Simulation summary

Crystal; Symmetry; Case; Method; Remark; Top optical phonon [cm⁻¹]; expt.
hafnium disilicide; Fddd; -; DFT-PBE; without LO-TO splitting; 369; -
GaIn2PAs2; P3m1; -; DFT-PBEsol; without LO-TO splitting; 315; -
B4 magnesia; -; -; DFT-PBEsol; without LO-TO splitting; 526; MgO (rocksalt, Fm-3m): highest zone-centre phonon = 401 cm⁻¹ (powder, IR absorption)
MoHfN2; P-6m2; -1.5% biaxial strain in the (0001) plane; PET-OMAD-S (machine-learned potential); without LO-TO splitting; 612; -
TiZrHfSe6; P3m1; -; MACE-MPA-0 (machine-learned potential); without LO-TO splitting; 222; -
MoSeTe; P-6m2; -; vdW-DF; without LO-TO splitting; 305; -
ScGaN2; P4/mmm; -; PET-OMAD-S (machine-learned potential); without LO-TO splitting; 564; -
AlNaSSe; R3m; on the lattice of AgAlSSe; revPBE+D3(BJ); without LO-TO splitting; 612; -
hcp rhodium metal; -; at 3 GPa; GFN1-xTB (tight binding); without LO-TO splitting; 190; -
zirconium germanate; P4/mmm; -; rigid-ion Morse (force field); without LO-TO splitting; 958; ZrGeO4 (I41/a): highest zone-centre phonon = 802 cm⁻¹ (powder, Raman spectroscopy)
TiTaCo6; P4/mmm; -; EAM (force field); without LO-TO splitting; 325; -
Sn3STe2; P-3m1; -; DFT-PBEsol; without LO-TO splitting; 179; -
ordered Mg0.875Zn0.125O; P2/m; -3% biaxial strain in the (010) plane; DFT-PBE; without LO-TO splitting; 677; -
MgN2; I4/mmm; -; PET-MAD-S 1.6 (machine-learned potential); without LO-TO splitting; 1635; -
MgZnSn2O6; R3; -; MACE-MPA-0 (machine-learned potential); without LO-TO splitting; 596; -
zinc(II) oxide; F-43m; -1% biaxial strain in the (111) plane; LDA+U; without LO-TO splitting; 437; ZnO (P63mc): highest zone-centre phonon = 552 cm⁻¹ (the silent B1 mode, at 10 K, by inelastic neutron scattering, on a single crystal)